DFT results

| Crystal | Symmetry | System | Functional | Remark | Result | lab value |
|---|---|---|---|---|---|---|
| MoTe2 | P-6m2 | sheet, 1 layer | rVV10 | - | mean electron effective mass 0.58 m_e | - |
| SrRuIrO6 | P312 | - | r²SCAN | doubtful | largest spin moment on one atom 1.436 μB | - |
| tetragonal AgBaMg$_{2}$Zn | I4mm | Au$_{\mathrm{Ag}}$ center, substitution level 1/9 | GGA-PBEsol | - | substitution energy -0.95 eV | - |
| rhombohedral AlAs$_{4}$B$_{3}$ (11$\bar{2}$0) surface | R3m | 5.2 Å thick layer | GGA-PBEsol | - | calculated band gap 0.00 eV | - |
| hexagonal In$_{3}$Mg$_{2}$Ni$_{3}$ | P6$_{3}$/mcm | neutral Mg$_{\mathrm{i}}$ center, supercell size: 32 atoms | PBEsol+DMFT | - | largest lasting moment of a d shell in the paramagnet 0.035 μB; largest instantaneous moment of a d shell 0.911 μB | - |
| orthorhombic Al$_{5}$Co$_{6}$Ta | Cmmm | - | MACE-MPA-0 (machine-learned potential) | - | shear modulus (Hill average) 95.86 GPa; Young's modulus (Hill average) 248.6 GPa; Poisson's ratio (Hill average) 0.297; longitudinal speed of sound in a polycrystal 6.583 km/s; transverse speed of sound in a polycrystal 3.539 km/s; elastic Debye temperature 512.4 K | - |
| rhombohedral O$_{3}$ScV | R$\bar{3}$ | - | GGA-PBEsol | - | density of states within about 0.2 eV of the Fermi level 0.564 states/eV per atom; spin polarisation near the Fermi level 99.99 %; largest spin moment on one atom 1.538 μB | - |
| trigonal Co$_{2}$CuNi$_{2}$ (10$\bar{1}$0) surface | P$\bar{3}$m1 | 8.5 Å thick layer | optPBE-vdW | - | net magnetic moment 0.90 μB/atom | - |
| tetragonal Bi$_{2}$HfSi$_{2}$Zr | P4mm | - | MS0 | - | density of states within about 0.4 eV of the Fermi level 0.381 states/eV per atom | - |
| orthorhombic Co$_{8}$Fe$_{2}$MnNi (010) surface | Cmm2 | 5.2 Å thick layer | HSE | - | work function 4.14 eV | - |
| tetragonal MgPd$_{8}$ (100) surface | I4/mmm | 16.5 Å thick layer | HSE | - | density of states within about 0.2 eV of the Fermi level 0.845 states/eV per atom | - |
| trigonal La$_{5}$Sn$_{6}$Zn$_{6}$Zr | P3 | far configuration | r2SCAN+SOC | doubtful: it includes the strain energy of another functional's geometry | interaction energy of the pair (negative for attraction) -0.644 eV | - |
| cubic InPt$_{7}$ | Fm$\bar{3}$m | Ag$_{\mathrm{In}}$ center, substitution level 1/4 | optPBE-vdW | doubtful | substitution energy 1.08 eV | - |
| monoclinic Hg$_{2}$MgSTe$_{2}$ | Cm | P$_{\mathrm{Te}}$ center (next to 3 Hg and 1 Mg), substitution level 1/12 | DFT-LDA | doubtful: it includes the strain energy of another functional's geometry | substitution energy 1.19 eV | - |
| K2NbCl6 | P-3m1 | - | OFR2 | doubtful: it includes the strain energy of another functional's geometry | formation energy -1.73 eV/atom | K2NbCl6 (Fm-3m): formation enthalpy = -1.836 eV/atom |
| rhombohedral AlInO$_{3}$ | R3 | neutral Va$_{\mathrm{Al}}$ center (site 1 of 2), 40-atom host supercell, chemical potentials taken from the elemental phases | GGA-PBEsol | - | formation energy 12.29 eV | - |
| rhombohedral perovskite lanthanum chromite | - | - | HSE | not the ground state | largest spin moment on one atom 2.807 μB | LaCrO3 (Pnma): ordered moment = 2.8 μB (powder, for Cr, neutron diffraction) |
| Ba3LaTi4O12 | P4/mmm | Sr substituting for Ba (site 2 of 3), 1 in 6 | r²SCAN | - | lattice constant a 5.618 Å; lattice constant c 7.917 Å; mean distance from the doped site to its 12 nearest neighbours 2.759 Å; change in volume per atom -0.798 % | - |
| cubic AlFeHfPt | F$\bar{4}$3m | - | MACE-MPA-0 (machine-learned potential) | - | formation energy -0.70 eV/atom | - |
| rhombohedral magnesium telluride | R$\bar{3}$m | neutral He$_{\mathrm{i}}$ center, Mg-rich limit, 28-atom supercell | rVV10 | - | formation energy 0.31 eV | - |
| rhombohedral Nb$_{2}$Ni$_{6}$Ta$_{5}$ (10$\bar{1}$1) surface | R$\bar{3}$m | 8.3 Å thick layer | GGA-PBEsol | - | surface energy 2.99 J/m2 | - |
| tetragonal GeNbSc (001) surface | P4/nmm | 7.4 Å thick layer | SCAN+rVV10 | - | work function 2.59 eV | - |
| tetragonal Al$_{4}$Au$_{3}$Ca$_{2}$In | P$\bar{4}$m2 | neutral Va$_{\mathrm{Au}}$ center (4-fold site), 30-atom host supercell, chemical potentials taken from the elemental phases | r2SCAN+SOC | doubtful: it includes the strain energy of another functional's geometry | formation energy 1.88 eV | - |
| LaZnSn | P63/mmc | Zr substituting for La (site 1 of 2), 1 in 12 | r²SCAN | - | substitution energy 2.14 eV | - |